According to r²SCAN, Nb2 O9 Pb3 Zr1 (Cmmm) (lattice parameters set to Pb3ZrTi2O9 values) has a calculated band gap of 0.00 eV.

According to PBE, Ag1 Cs2 F6 Y1 (Fm-3m) (ε_biax = +3% in the (110) plane) has a mean electron effective mass of 0.58 m_e.

According to PBE+U, Cu4 Eu1 P12 (Im-3) has a formation energy of -0.13 eV/atom.

According to PBEsol, Ba2 Cl4 I2 Mg1 (I4/mmm) (remark: doubtful) has a mean electron effective mass of 0.42 m_e.

According to PBE, Ba1 Hf2 O6 Sr1 (Fm-3m) (ε_biax = +1% in the (111) plane) has a lattice constant a of 8.407 Å, a density of 7.579 g/cm³, a mean distance to the nearest neighbour of 2.272 Å, a shortest distance from Hf to its first shell of neighbours of 2.102 Å, a longest distance from Hf to its first shell of neighbours of 2.102 Å and a strain normal to the (111) plane of -0.733 %.

At the PBE level, La1 Mn9 Si4 (I4/mcm) shows a formation energy of -0.37 eV/atom.

According to PBEsol, Hg2 Te3 Zn1 (C2) (uniaxial [100] strain of +1%) (remark: doubtful) has a hole mass (harmonic mean over directions) of 0.485 m_e.

According to r²SCAN, Au1 Te2 Y1 (P3m1) has a mean electron effective mass of 0.06 m_e.

At the GFN1-xTB (tight binding) level, SnSi3Ge4 (P-4m2) (-0.8% uniaxial strain along [001]) shows a volume of 24.1 Å³/atom.

According to PET-OMat-S (machine-learned potential), a sheet of HfTiSe3Te has a formation energy of -1.10 eV/atom.

According to PBEsol, Cu4TiS4 (I-42m) (-1.5% biaxial strain in the (001) plane) has a lattice constant a of 5.277 Å, a lattice constant c of 10.65 Å, a density of 4.819 g/cm³, a mean distance to the nearest neighbour of 2.281 Å, a shortest distance from Ti to its first shell of neighbours of 2.282 Å and a longest distance from Ti to its first shell of neighbours of 2.282 Å.

According to r²SCAN, Pt3 Si4 Ti1 (Pm) (ε_biax = +3% in the (001) plane) has a calculated band gap of 0.00 eV.

At the LDA level, Ca1 O3 Si1 (Pnma) (remark: doubtful) shows a hole mass (harmonic mean over directions) of 1.020 m_e.

According to MACE-MPA-0 (machine-learned potential), Au1 Cu2 Ti1 (P4/mmm) has a volume of 14.6 Å³/atom.

At the EAM (force field) level, CoAg2Al5 (P-3m1) (+0.8% uniaxial strain along [0001]) (remark: doubtful: it relaxed to a cell whose proportions differ from the given one's by over 8%) shows a volume of 16.1 Å³/atom.

At the PBE level, Pb1 Zn1 (Pmma) shows a lowest optical phonon at the zone centre (negative if imaginary) of 34.05 cm⁻¹.

According to r2SCAN+D3(BJ), TaHfS3Te (P3m1) (at 0.5 GPa) has a volume of 22.5 Å³/atom.

At the LDA level, ZnNi2O4 spinel shows a largest spin moment on one atom of 0.708 μB.

At the MEAM (force field) level, 9R Li (R-3m) shows a volume of 21.3 Å³/atom. Experiment gives it a volume of 21.06 Å³/atom (20 K, diffraction).

At the PBE level, Al1 O6 Sr2 Ta1 (P4/mmm) (remark: doubtful) shows a mean electron effective mass of 0.43 m_e.

At the LDA level, B2 Hf1 Ti1 (P21/m) shows an elastic Debye temperature of 659.4 K.

According to SevenNet-0 (machine-learned potential), In2 O5 Si1 (Pnma) has a lowest optical phonon at the zone centre (negative if imaginary) of 37.60 cm⁻¹.

According to mBJ, t-HfO2 (uniaxial [001] strain of -1%) has a calculated band gap of 6.36 eV. Experiment gives unstrained HfO2 (phase not stated) a band gap of 5.65 eV (indirect).

At the LDA level, TlI-type TlCl shows a transverse speed of sound in a polycrystal of 1.123 km/s and an elastic Debye temperature of 124.6 K. In experiments on TlCl (CsCl type, Pm-3m), the transverse speed of sound is 1.159 km/s (298 K, Hill average from single-crystal constants, ultrasonic pulse). In experiments on TlCl (Pm-3m), the Debye temperature is 125 K (from elastic constants).